Calculated properties

With HSE12s, we obtain for rock-salt indium monoselenide in Fm-3m, #225 (P = 1.5 GPa) a density of states N(E) averaged over approximately E_F ± 0.2 eV of 0.441 states/eV per atom and an average electron speed at the Fermi level of 9.294 10⁵ m/s.

Calculations on Zr5In2Sn in I4/mmm, #139 with SevenNet-l3i5 (machine-learned potential) yield a formation energy from the elements of -0.35 eV per atom.

With DFT (PBEsol), we obtain for Fe2NiAl3 in P4/mmm, #123 a mean atomic volume of 11.5 Å³/atom.

Calculations on C4H6N4O3Se2 in P-1, #2 ((100)-plane biaxial strain: -2.4%, cell clamped out of plane) with r2SCAN+D3(BJ)-ATM yield a calculated band gap of 3.39 eV.

Calculations on Sr2CuF6 in Cmce, #64 with DFT (r2SCAN) yield a mean atomic volume of 14.9 Å³/atom. Experimentally, Sr2CuF6 (Cmce) has a volume of 14.88 Å³/atom (diffraction).

Calculations on RbNaPo in P4/nmm with vdW-DF-cx yield a mean atomic volume of 39.8 Å³/atom.

Calculations on lithium nitride in Pm-3m, #221 with DFT-LDA yield a K_0 of 46 GPa.

With r2SCAN+D3(BJ), we obtain for C16H11N3 in P-1, #2 (P = 1 GPa) a harmonic average of the effective mass of holes over crystal directions of 2.005 m0.

Calculations on LaLuCu2O4 in P-3m1, #164 with DFT (r2SCAN) yield a K_0 of 120 GPa.

Calculations on C7H5Br2NO2 in P-1, #2 (P = 3 GPa) with rVV10 yield a calculated E_g (direct) of 2.585 eV.

Calculations on Cd6SSe2Te3 in Pmm2, #25 with N12 yield a harmonic average of the effective mass of holes over crystal directions of 0.159 m0, a G_VRH of 15.71 GPa, a polycrystalline Young's modulus (Hill) of 42.15 GPa, a ν_VRH of 0.341 and a longitudinal wave velocity of the polycrystalline aggregate of 3.411 km/s.

With WC, we obtain for WPt3 in P6_3/mmc, #194 (same cell size and shape as WRh3) a density of states N(E) averaged over approximately E_F ± 0.2 eV of 0.608 states/eV per atom.

Calculations on Sc3Pd2Ga4 in P-6, #174 with rMS-RPBEl yield a mean atomic volume of 17.7 Å³/atom.

Calculations on Sn3VS2Se6 in P3m1, #156 with PET-OMat-S (machine-learned potential) (remark: doubtful: it includes the strain energy of another functional's geometry) yield a formation energy from the elements of -0.38 eV per atom.

With vdW-DF2, we obtain for TiFe2Si3 in Cmmm, #65 (remark: doubtful: it includes the strain energy of another functional's geometry) a formation energy from the elements of 0.02 eV per atom.

With HSE06+D3, we obtain for CClN in Pmmn a calculated band gap of 7.44 eV.

With DFT (PBEsol), we obtain for TiWN2 in P3m1, #156 (-0.8% strain applied along the [1-100] axis) a strain averaged over the two transverse directions of 0.271 %.

Calculations on CaPbTi2O6 in P4mm, #99 with DFT (r2SCAN) yield a mean atomic volume of 12.3 Å³/atom.

Calculations on δ-Ni2Al3 with PET-OMat-S (machine-learned potential) yield a formation energy from the elements of -0.61 eV per atom. Experimentally, it has a formation enthalpy of -282.4 kJ/mol (hexagonal, 298 K).

Calculations on Ru2BiO6 in P-31m, #162 ((0001)-plane biaxial strain: +3%, cell clamped out of plane) with DFT (PBEsol) (remark: doubtful: the average over energy may be far from the value at the Fermi level itself, and can even change the other way) yield a density of states N(E) averaged over approximately E_F ± 0.2 eV of 0.765 states/eV per atom.

With DFT-LDA, we obtain for In6Te2S in C2/m, #12 (remark: doubtful: it includes the strain energy of another functional's geometry) a formation energy from the elements of -0.25 eV per atom.

Calculations on SnSi5 in R32 with DFT (r2SCAN) yield a mean atomic volume of 22.1 Å³/atom.

Calculations on BaCaSbH in P6_3mc, #186 with DFT (r2SCAN) yield a K_0 of 28 GPa.

Calculations on Pt3Ni5 in I-4m2, #119 with DFT (PBEsol) yield a minimum optical phonon frequency ω_min at the Γ point (imaginary modes negative) of 96.51 cm⁻¹.